[LDA] trigonal F5 Li2 Nb1 O1 in P31, #144: calculated bandgap energy = 4.06 eV
[PBE] trigonal N6 Ta1 W5 in P3m1, #156, at the lattice parameters of TaNb5N6: calculated bandgap energy = 0.00 eV
[GW (G0W0@PBEsol)] CaCdC2O6 in R-3: calculated bandgap energy = 6.04 eV
[GLLB-SC] tetragonal F2 I2 Pb1 Sn1 in P4mm, #99: calculated bandgap energy = 3.18 eV
[revPBE] ZrNbSi4 in Amm2: calculated bandgap energy = 0.00 eV
[GW (G0W0@PBE)] tetragonal Hf1 O6 Pb2 Zr1 in P4/mmm, #123: calculated bandgap energy = 2.67 eV
[rev-vdW-DF2] orthorhombic Mo1 Ta2 W2 in Fmm2, #42: calculated bandgap energy = 0.00 eV
[WC] RuNbN2 in Pmm2: calculated bandgap energy = 0.00 eV
[r2SCAN] Se1 Sn1, sheet, ε_biax = +2.4% in plane: calculated bandgap energy = 1.74 eV
[HSEsol] orthorhombic Pd1 S1 Se1 in Pca21, #29: calculated bandgap energy = 0.72 eV; vs measured: Pd1 S1 Se1 (alloy, Pbca): band gap 0.65 eV
[LDA] rhombohedral Al1 Ga1 O3 in R3m, #160, uniaxially strained by -2% along [1-100]: calculated bandgap energy = 1.93 eV; vs measured: Al1 Ga1 O3 (alloy, R-3c): band gap 6.45 eV (film, XPS energy-loss onset)
[PBEsol0] B4P2AsSb in Pmm2, +1% uniaxial strain along [001]: calculated bandgap energy = 1.99 eV
[GLLB-SC] trigonal Ba3 Nb2 O9 Sr1 in P-3m1, #164, uniaxially strained by -2% along [0001]: calculated bandgap energy = 5.53 eV
[PBEsol+D3] GaAl4P5 in Imm2: calculated bandgap energy = 1.41 eV
[PW91] B2 CoGa in Pm-3m, #221: calculated bandgap energy = 0.00 eV
[GW (G0W0@PBE)] trigonal Al2 Ga1 Sb3 in P3m1, #156: calculated bandgap energy = 1.08 eV
[HSE06@PBE] zinc-blende ZnO: calculated bandgap energy = 2.36 eV; vs measured: band gap 3.27 eV (zinc blende)
[LDA] GaAl2N3 in Immm, +1.6% uniaxial strain along [100]: calculated bandgap energy = 2.59 eV; vs measured: GaAl2N3 (alloy, P63mc): band gap 4.87 eV (film, optical transmittance and reflectance)
[HSE06@PBE] Sn5MgO6 in P4mm, at 4 GPa: calculated bandgap energy = 0.36 eV
[HSE06@PBE] orthorhombic O5 Ta2 in Cmmm, #65, under biaxial strain of -3.6% in the (001) plane, other dimensions fixed: calculated bandgap energy = 4.02 eV; vs measured: unstrained O5 Ta2 (phase not stated): band gap 4.2 eV (300 K)
[PBE0@PBE] orthorhombic Nb1 O5 Ta1 in Pmc21, #26, (001) in-plane biaxial strain of -0.75%: calculated bandgap energy = 5.35 eV
[PBEsol+D3(BJ)] hexagonal Cd2 S1 Se1 in P-6m2, #187, (0001) in-plane biaxial strain of +2.4%: calculated bandgap energy = 0.27 eV
[PBE] monoclinic Hf1 O8 Ti2 Zr1 in Pm, #6: calculated bandgap energy = 3.38 eV
[HSE06] hexagonal Mo1 S4 W1 in P-6m2, #187, under 0.5 GPa pressure: calculated bandgap energy = 1.27 eV; vs measured: Mo1 S4 W1 (alloy, P63/mmc) at ambient pressure: band gap 1.4 eV (photoluminescence at ambient conditions)
[HSE06@PBE] orthorhombic Al2 As5 Ga1 In2 in Imm2, #44: calculated bandgap energy = 1.29 eV
[r2SCAN] trigonal Cd1 Mg1 O3 Zn1 in P3m1, #156: calculated bandgap energy = 0.99 eV
[HSE06@PBE] monoclinic Ge5 Si7 in Cm, #8: calculated bandgap energy = 1.08 eV
[HSE06@PBE] Ba2BiTaO6 in C2/m (remark: doubtful: the step to a band edge, which was taken from another method's bands, may not hold here): calculated bandgap energy = 3.60 eV; vs measured: Ba2BiTaO6 (R-3): band gap 3.2 eV (film, 40 nm, optical absorption)
[PBEsol] double perovskite Ba2ZnMoO6, (001) in-plane biaxial strain of -1.5%: calculated bandgap energy = 2.06 eV
[HSE06] CrPS4 in C2/m, spins ferromagnetic: calculated bandgap energy = 2.02 eV; vs measured: CrPS4 (C2/m): optical gap 1.4 eV (optical absorption edge)
[HSE06@PBE] trigonal Mo1 O4 W1 in P-3m1, #164: calculated bandgap energy = 1.17 eV
[GW (G0W0@PBE)] monoclinic Ge3 Si2 Sn1 in Cm, #8, Imm2-ordered: calculated bandgap energy = 0.61 eV